First-principles data

Within DD-RSH-CAM, calcium magnesium nitride (P-3m1) (uniaxial ε_[0001] = -2.25%, ε_⊥ = 0) is found to have a calculated band gap of 3.74 eV. Experiment gives unstrained CaMg2N2 (trigonal P-3m1) a band gap of 3.2 eV (powder, 300 K, diffuse reflectance).

Within HSE06 hybrid DFT, CdZn4S2Te3 (R3m) (+1.6% equibiaxial strain in (10-10), other strain components zero) is found to have a calculated band gap of 1.20 eV.

CuInS2 (Pmn21) was studied in HSE06 hybrid DFT, where its calculated band gap equals 0.19 eV. As measured, CuInS2 (chalcopyrite, I-42d) has a band gap of 1.55 eV (single crystal, 4.2 K, photoluminescence).

Within HSE06 hybrid DFT, Mg2CdZn2Se5 (R3m) (at the lattice parameters of Mg2CdZn2S5) is found to have a calculated band gap of 2.72 eV.

Within RS-DDH+SOC, Fr2NaAlF6 (Fm-3m) is found to have a calculated band gap of 9.91 eV.

cubic trilithium antimonide (biaxial ε_∥ = +2%, (001) plane) was studied in HSE06 hybrid DFT, where its calculated band gap equals 1.05 eV. In the lab, unstrained Li3Sb (β, Fm-3m) shows a band gap of 1.25 eV.

SrSnSe2 (P4/mmm) was studied in MS0 (remark: doubtful: so small a gap may close between the k-points), where its calculated band gap equals 0.09 eV.

chalcopyrite ZnSnN2 (I-42d) (at 7.5 GPa) was studied in evGW0@r2SCAN, where its calculated band gap equals 1.15 eV.

Within DFT (PBEsol), tetragonal SrZrO3 (I4/mcm) is found to have a calculated band gap of 3.71 eV.

Within HSE06 hybrid DFT, NaLiTa2S4 (P-3m1) (-1% biaxial strain in the (0001) plane) is found to have a calculated band gap of 1.07 eV.

LaZnSbN (R3m) (at the lattice parameters of LaZnAsN) was studied in HSEsol+SOC, where its calculated band gap equals 0.00 eV.

Within HSE06 hybrid DFT, HfMn2Cu2Zn (Imm2) is found to have a calculated band gap of 0.00 eV.

Within Hartree-Fock, GaBNP (P3m1) (-4.5% biaxial strain in the (10-10) plane) is found to have a calculated band gap of 7.91 eV.

Within DFT-LDA, NbWS4 (C2/m) is found to have a calculated band gap of 0.00 eV.

Within optB88-vdW, zinc blende aluminium nitride (biaxial ε_∥ = -1%, (001) plane) is found to have a calculated band gap of 3.42 eV. As measured, unstrained AlN (zincblende, F-43m) has a band gap of 5.34 eV.

Rb2FeRuO6 (R3m) was studied in DFT-LDA, where its calculated band gap equals 0.00 eV.